Task: estimate the DFT-r2SCAN result for orthorhombic ZrMnZn2Cu2 (#44).
Answer: orbital magnetic moment μL of the most magnetic species 0.007 μ_B, enthalpy of mixing ΔH_mix from the F-43m end members ZrMnZn4 and ZrMnCu4 -43.72 meV/atom, Hill-averaged Poisson ratio 0.290, longitudinal wave speed cL in a polycrystal 5.137 km s⁻¹, transverse sound velocity vt of the polycrystalline aggregate 2.795 km s⁻¹ and Debye characteristic temperature from elastic data 381.3 K

Task: estimate the SCAN+rVV10 result for triclinic Ag2HgGeTeSSe2 (#1) (remark: doubtful: the gap is so narrow that the bands may be crossed or inverted).
Answer: calculated bandgap 0.1 eV

Task: estimate the DFT-PBEsol result for C_N (next to 1 Mo and 5 Ta) in monoclinic Ta3MoN4 (#10) (1 out of 16).
Answer: DOS near EF (about ±0.4 eV) 0.325 states/eV per atom

Task: estimate the DFT-r2SCAN result for tetragonal BaPbCa2SbBiS (#107).
Answer: formation energy per atom -1.2 eV atom⁻¹

Q: What does DFT-r2SCAN give for neutral V_Y (4-fold site) in tetragonal Y4Ag (#139) (simulation box of 25 atoms)?
A: The mean radial shift ⟨Δr⟩ of the defect's first neighbours (negative if inward) is 0.300 Å and the max. displacement of host atoms is 0.477 Å.

Q: What does DFT-PBEsol give for monoclinic Pb7S3Se4(110) surface (#12) (8.3 Å thick film)?
A: The electron affinity χ is 3.8 eV.

Q: What does DFT (LDA) give for ZrPbO4 (I41md) (remark: doubtful: it includes the strain energy of another functional's geometry)?
A: The formation energy per atom is -2.4 eV atom⁻¹.

Q: What does r2SCAN+SOC give for triclinic Pd8Al7Ir (#1) (middle pair) (remark: doubtful: it includes the strain energy of another functional's geometry)?
A: The pairwise interaction energy ΔE_int (positive = repulsive) is -0.357 eV.

Q: What does DFT-PBEsol give for tetragonal Ni4S (#114)?
A: The formation energy per atom is -0.2 eV atom⁻¹.

Task: estimate the HSE12 result for tetragonal Ta4FeZn(101) surface (#124) (5.8 Å thick film).
Answer: calculated bandgap 0.0 eV

Q: What does DFT-r2SCAN give for rhombohedral Zn2STe(11-20) surface (#160) (6.1 Å thick film)?
A: The mean nearest-neighbour (NN) spacing is 2.362 Å, the height difference between the highest and lowest nuclei in the film is 4.711 Å and the min. internuclear distance is 2.253 Å.

Task: estimate the r2SCAN+D4 result for monoclinic Cd5STe4 (#8) (remark: doubtful: it includes the strain energy of another functional's geometry).
Answer: formation energy per atom -0.6 eV atom⁻¹

Q: What does DFT-PBEsol give for Ti_Zr in tetragonal ZrTaV2Ge2 (#99) (1 out of 4)?
A: The substitution energy is 0.3 eV.

Task: estimate the DFT-r2SCAN result for a thin film exposing the (110) face of Sr4Mg3 (ca. 9 Å thick, outermost magnesium exchanged for calcium).
Answer: vacuum work function 2.6 eV

Q: What does DFT-PBEsol give for orthorhombic GaAl3BAs5 (#44)?
A: The B0 is 79 GPa.

Q: What does MACE-MPA-0 (machine-learned potential) give for monoclinic Zr3Ti2NbNi9 (#8)?
A: The formation energy per atom is -0.3 eV atom⁻¹.

Task: estimate the DFT-HSE06 result for neutral V_Ni in rhombohedral Y2IrNi3 (#166) (24-atom supercell, elemental reference states) (remark: doubtful: it includes the strain energy of another functional's geometry).
Answer: E_form 1.9 eV

Task: estimate the DFT-r2SCAN result for Sc_Ti in tetragonal TiNb2Pt (#131) (1 out of 8).
Answer: lattice parameter a 5.140 Å, c 5.138 Å, doped-site bond distance d_avg, averaged over the 14 nearest neighbours 3.013 Å and ΔV/V (per-atom volumes) 0.709 %

Q: What does DFT-HSE06 give for Pt_W (4-fold site) in monoclinic lanthanum(III) tungstate (La2W3O12) (#15) (1 out of 6)?
A: The calculated largest gap near EF is 1.947 eV and the calculated energy gap between occupied and unoccupied states is 1.947 eV.

Task: estimate the DFT-HSE06 result for Ta3V3FeIr (R3).
Answer: DOS near EF (about ±0.4 eV) 0.453 states/eV per atom and enthalpy of mixing ΔH_mix from the Pm-3 end members V6FeIr and Ta6FeIr 32.25 meV/atom

Task: estimate the DFT-r2SCAN result for tetragonal Ti4Ag3 (#139).
Answer: lattice parameter a 2.909 Å and c 28.31 Å

Task: estimate the DFT-HSE06 result for triclinic CoPd2Ge8 (#2) (remark: doubtful: it includes the strain energy of another functional's geometry).
Answer: formation energy per atom 0.0 eV atom⁻¹

Q: What does HSE03 give for P_O (2-fold site) in hexagonal lithium potassium sulfate (KLiSO4) (#173) (1 out of 24) (remark: doubtful: the run may have ended in a false, metastable or unconverged electronic or spin state)?
A: The calculated largest gap near EF is 3.832 eV and the calculated energy gap between occupied and unoccupied states is 0.000 eV.

Task: estimate the DFT-HSE06 result for a thin film exposing the (001) face of MgZr (roughly 10 Å in thickness, a {100} face of the cubic parent, outermost magnesium substituted with cadmium).
Answer: calculated bandgap 0.0 eV

Q: What does r2SCAN+rVV10 give for monoclinic TaHf2S4Se2 (#8)?
A: The formation energy per atom is -1.4 eV atom⁻¹.

Q: What does DFT-r2SCAN give for Li_Mg (next to 1 Cu, 9 Mg and 2 Y) in monoclinic Mg11YCu (#12) (9.09% Li substitution)?
A: The lattice parameter a is 5.668 Å, the b-axis length is 14.10 Å, the c is 7.624 Å, the doped-site bond distance d_avg, averaged over the 12 nearest neighbours is 3.107 Å and the ΔV/V (per-atom volumes) is -1.385 %.

Q: What does DFT-PBEsol give for tetragonal Ti2NbAl5 (#139)?
A: The B0 is 126 GPa.

Q: What does DFT-r2SCAN give for Pb substituting for Pd (11-fold site) in hexagonal Pd2Ge (P-62m) (8.33% Pb)?
A: The lattice parameter a is 6.707 Å, the c is 3.674 Å, the doped-site bond distance d_avg, averaged over the 11 nearest neighbours is 2.970 Å and the ΔV/V (per-atom volumes) is 5.973 %.

Q: What does DFT-PBEsol give for tetragonal ThPd2Ge2 (#139)?
A: The DOS near EF (about ±0.2 eV) is 0.452 states/eV per atom.

Task: estimate the DD-RSH-CAM result for 15R-silicon carbide (#160).
Answer: calculated largest gap near EF 3.116 eV and calculated energy gap between occupied and unoccupied states 3.116 eV
In the lab, it shows a band gap of 2.9 eV (15R, indirect).

Task: estimate the DFT-HSE06 result for MgCd5S6 (R3).
Answer: calculated largest gap near EF 2.518 eV and calculated energy gap between occupied and unoccupied states 2.518 eV

Q: What does DFT-PBEsol give for orthorhombic KH2N (#18)?
A: The average volume per atom is 13 Å3/atom.
As measured, KH2N (P21/m) has a volume of 13.86 Å³/atom (diffraction).